orthorhombic Zn4SSeTe2 [Amm2]
functional: PBEsol
V/N: 24.2 Å^3/atom

cubic Si3N4 [Fd-3m], on the lattice of Ge3N4
functional: PBE
static dielectric constant: 18.6
lab value: unstrained Si3N4 (amorphous): static permittivity 7.5

beta-MnO2 [P4_2/mnm]
functional: PBEsol
remark: not the ground state
E_f: -1.74 eV atom⁻¹
lab value: formation enthalpy -520 kJ/mol (298 K, Kubaschewski thermochemical tables)

ZrCo6Ge3Si3 [P-6m2]
functional: SevenNet-0 (machine-learned potential)
C44: 48.73 GPa
ν_VRH: 0.363
polycrystalline P-wave velocity: 6.183 km s⁻¹
polycrystalline transverse sound velocity: 2.864 km s⁻¹
Debye temperature derived from elastic moduli: 410.6 K

orthorhombic NaLiO8Cl2 [Amm2], -2.4% biaxial strain in the (100) plane
functional: PBE
longest Li–neighbour distance in the first coordination sphere: 2.456 Å
lattice strain Δd/d_0 of the (100) planes: 0.997 %

orthorhombic CaSnTi2O6 [Pmm2]
functional: PBEsol
density ρ: 4.514 g/cm3
mean NN distance: 1.943 Å
lattice parameter along the a axis: 3.683 Å
length of lattice vector b: 7.540 Å
c-axis length: 4.644 Å
⟨d⟩ from the Sn site to its 4 NNs: 2.270 Å

AuCuO4Cl2, two-dimensional structure
functional: HSE06
E_vac − E_VBM: 7.81 eV

trigonal Mo3RuPt2Si3 [P3m1]
functional: WC
density of states within about 0.2 eV of the Fermi energy: 0.380 states/eV per atom